Simulation summary

Within DFT (PBEsol), CaTaIr (space group P4/nmm) is found to have an elastic constant C33 of 96.51 GPa, an elastic constant C44 of 30.10 GPa, a Drude plasma energy (mean over directions) of 3.963 eV, a Drude plasma energy (in the basal plane) of 4.654 eV, a Drude plasma energy (along c) of 1.948 eV and a resistivity times mean free path, ρλ (mean over directions) of 15.26 10⁻¹⁶ Ω m². Within optB88-vdW, A15 SnTa3 (biaxially strained by -1.2% in the (001) plane) is found to have a volume of 18.6 Å³/atom. In the lab, unstrained SnTa3 (Pm-3n) shows a volume of 18.36 Å³/atom (diffraction). Within DFT (r2SCAN), Ruddlesden-Popper strontium orthotitanate (space group I4/mmm) (under +3.6% shear between [110] and [001]) is found to have a mean distance to the nearest neighbour of 2.109 Å, a shortest distance from Sr to its first shell of neighbours of 2.480 Å and a longest distance from Sr to its first shell of neighbours of 2.776 Å. hexagonal titanium arsenide (TiAs) (space group P-6m2) (biaxially strained by -2% in the (0001) plane) was studied in MACE-MPA-0 (machine-learned potential) (remark: without LO-TO splitting), where its highest zone-center phonon frequency equals 228 cm-1. rhombohedral Zn4CdS2Se3 (space group R3m) was studied in DFT (PBEsol) (remark: without LO-TO splitting), where its highest zone-center phonon frequency equals 330 cm-1. monoclinic Hg3MgSSe2Te (space group Cm) was studied in SevenNet-l3i5+D3(BJ) (machine-learned potential) (remark: without LO-TO splitting), where its highest zone-center phonon frequency equals 319 cm-1. Within r²SCAN+rVV10, tetragonal Al5AgNi4 (space group P4/mmm) is found to have a volume of 12.5 Å³/atom. Within r²SCAN+rVV10, Fe6GaGe (space group P4/mmm) is found to have a net magnetic moment of 1.85 μB/atom. WMoSiGe3 (space group Cm) was studied in hybrid DFT (HSE06), where its bulk modulus equals 203 GPa. Within MACE-MPA-0 (machine-learned potential), Mn3ZnS2Te2 (space group Pm) (+1.2% shear strain between [001] and [010]) (remark: doubtful) is found to have an energy relative to the unstrained cell of 0.112 meV/atom and a shear stress of 0.113 GPa. Within r²SCAN+D3(BJ)-ATM, tetragonal MoSrSe4 (space group I4_1/a) is found to have a volume of 29.4 Å³/atom. cubic AlSr2AsO6 (space group Fm-3m) was studied in DFT (LDA), where its volume equals 10.6 Å³/atom. rhombohedral Ga2In5Sb5As2 (space group R3m) (under 3 GPa) was studied in SevenNet-0 (machine-learned potential), where its lowest optical phonon at the zone centre (negative if imaginary) equals 17.01 cm⁻¹. Ba2Lu2O5 (space group P4/mmm) was studied in DFT (r2SCAN), where its formation energy equals -3.34 eV/atom. orthorhombic ordered Sn0.2Si0.8C (space group Imm2) was studied in hybrid DFT (HSE06), where its formation energy equals -0.03 eV/atom. Within SevenNet-l3i5 (machine-learned potential), trigonal TiSrP2O8 (space group P-3) (remark: without LO-TO splitting) is found to have a highest zone-center phonon frequency of 1129 cm-1.